We ran WC on a (10-10)-oriented surface of hexagonal close-packed Ir (11.8 Å thick film) (remark: doubtful: it includes the strain energy of another functional's geometry) and found that its γ_surf is 2.65 J/m2.
We ran r2SCAN on A15 Ti₃Au and found that its N(E) within ~0.4 eV of E_F is 1.004 states/eV per atom.
We ran PBE on BaSrAg₄O₄ [I-4m2, tetragonal] and found that its average electron effective mass is 0.65 m₀.
When Mg₃ZnF₈ [Cmmm, orthorhombic] is calculated with HSE06@PBE, the computed largest energy gap near the Fermi level is 8.147 eV and the computed highest occupied to lowest unoccupied eigenvalue gap is 8.147 eV.
When CoNiAs₂ [P-3m1, trigonal] is calculated with PBEsol, the computed E_g is 0.00 eV.
We ran PBE on CdHgGa₂Al₂Te₈ [C2, monoclinic] (remark: doubtful: it includes the strain energy of another functional's geometry) and found that its formation energy referenced to the I-4 phases of HgGaAlTe₄ and CdGaAlTe₄ is -0.055 meV/atom.
We ran LDA on YTaO₄ [P2₁, monoclinic] (remark: doubtful: it includes the strain energy of another functional's geometry) and found that its E_f is -3.60 eV atom⁻¹. Experiment gives YTaO4 (M' monoclinic, P2/c) a formation enthalpy of -2067 kJ/mol (powder, 298 K, oxide melt solution calorimetry with literature oxide enthalpies).
When Hf3ZrTi2N6 [C2/m] is calculated with SevenNet-0 (machine-learned potential) (remark: without LO-TO splitting), the highest phonon wavenumber at q = 0 (without LO–TO splitting) is 489 cm^-1.
When a (11-20)-oriented surface of HgZnS₂ [R3m, rhombohedral] (7.9 Å thick film) is calculated with r2SCAN, the γ_surf is 0.29 J/m2.
We ran HSE06 on a (110)-oriented surface of Nowotny–Juza LiCdAs (4.5 Å thick film) and found that its computed E_g is 1.67 eV.
When neutral Cu in an interstitial position in NaInSe₂ [R-3m, rhombohedral] (28-atom cell, μ_i = μ_i(pure element)) is calculated with PET-OMat-S (machine-learned potential), the formation enthalpy is 0.75 eV.
When LuB₂C₂ [P4/mbm, tetragonal] is calculated with r2SCAN, the C33 is 247.1 GPa, the C44 is 88.71 GPa, the VRH Poisson's ratio is 0.224, the polycrystalline P-wave velocity is 6.958 km s⁻¹, the aggregate shear-wave velocity V_S is 4.149 km s⁻¹ and the Debye temperature Θ_D from the average sound velocity is 641.4 K.
We ran PBE on a neutral As-on-Sb antisite (site 1 of 2) in Ga₄AsSb₃ [Amm2, orthorhombic] (supercell of 32 atoms) and found that its mean radial displacement of the defect's first coordination shell (positive outward) is -0.126 Å and its maximum host-atom displacement is 0.130 Å.
When a (0001)-oriented surface of A-type Y₂O₃ [P-3m1, trigonal] (11.8 Å thick film) is calculated with HSE06@PBE, the conduction band minimum below the vacuum level is 1.78 eV. When Y2O3 (Ia-3) is measured, the electron affinity is 1.84 eV.
We ran r2SCAN on a (0001)-oriented surface of C40 NbSi₂ (4.4 Å thick film) (remark: doubtful: it includes the strain energy of another functional's geometry) and found that its γ_surf is 2.24 J/m2.
We ran PBE on a film, in (111) orientation, of CoSi₂ (≈9-Å-thick layer) and found that its N(E) within ~0.2 eV of E_F is 0.694 states/eV per atom.
When a sheet of Sn2S3Se [Pm] (1 layer) is calculated with PET-OMAD-S+D3(BJ) (machine-learned potential), the energy of cleavage is 0.51 J/m2.
We ran PBE on a (001)-oriented surface of δ-TiN (6.4 Å thick film) and found that its N(E) within ~0.2 eV of E_F is 0.406 states/eV per atom.
We ran PBE on Cu₂Ag₃Al [P2/m, monoclinic] and found that its E_f is 0.02 eV atom⁻¹.
We ran HSE06@PBE on a (111) film of CaF2 (about 13 Å thick, with H for the outermost F) and found that its conduction band minimum below the vacuum level is 1.13 eV.
We ran SevenNet-0+D3(BJ) (machine-learned potential) on P replacing Te in Ga₂TeSe [P-6m2, hexagonal] (1 out of 8) and found that its substitution energy E_sub is 0.47 eV.
When a (10-10)-oriented surface of WZ InAs (11.2 Å thick film) is calculated with PET-OMAD-S (machine-learned potential), the γ_surf is 0.46 J/m2. Experiment gives InAs (F-43m) a surface energy of 0.43 J/m² (single crystal, (110) face, indentation).
We ran PBE on a (11-20)-oriented surface of MgZnO₂ [R-3m, rhombohedral] (7.5 Å thick film) and found that its VBM depth below vacuum is 4.71 eV.
When Co substituting for Ni (site 1 of 2) in Li3Ti2Ni2O8 [C2/m] (1 in 4) is calculated with BLYP, the total spin magnetic moment of the cell is 5 μ_B and the highest spin moment of any atom is 1.499 μ_B.
When LaLuN₂ [P4/mmm, tetragonal] is calculated with LDA, the D_calc is 9.242 g/cm3, the ⟨d_NN⟩ is 2.484 Å, the mean nearest-neighbour (NN) distance of lutetium for a coordination number of 6 is 2.486 Å and the mean nearest-neighbour (NN) distance of lanthanum for a coordination number of 6 is 2.486 Å.
When Zr₃Cu₃PdSi₂ [P-62m, hexagonal] is calculated with SevenNet-l3i5 (machine-learned potential), the average volume per atom is 16.0 Å³ per atom.
When the (110) surface of TiAu4 [I4/m] (4.5 Å film) is calculated with PBE (remark: doubtful: it includes the strain energy of another functional's geometry), the γ_surf is 1.15 J/m2.
When PdNiGeSi [Pm, monoclinic] is calculated with PBE, the N(E) within ~0.4 eV of E_F is 0.291 states/eV per atom.
We ran PBEsol on a (010)-oriented surface of ZrSi2-type HfGe₂ (22.1 Å thick film) and found that its N(E) within ~0.2 eV of E_F is 0.293 states/eV per atom.
We ran MACE-MPA-0+D3(BJ) (machine-learned potential) on a (010)-oriented surface of CdZnTe₂ [Cm, monoclinic] (8.8 Å thick film) and found that its γ_surf is 0.35 J/m2.
We ran PBEsol on Bi replacing Mn in MgMnSeTe [Pm, monoclinic] (1 out of 8) and found that its substitution energy E_sub is 0.62 eV.
When a (10-10)-oriented surface of TiNbAlC [P-3m1, trigonal] (5.3 Å thick film) is calculated with PBEsol, the N(E) within ~0.2 eV of E_F is 0.759 states/eV per atom.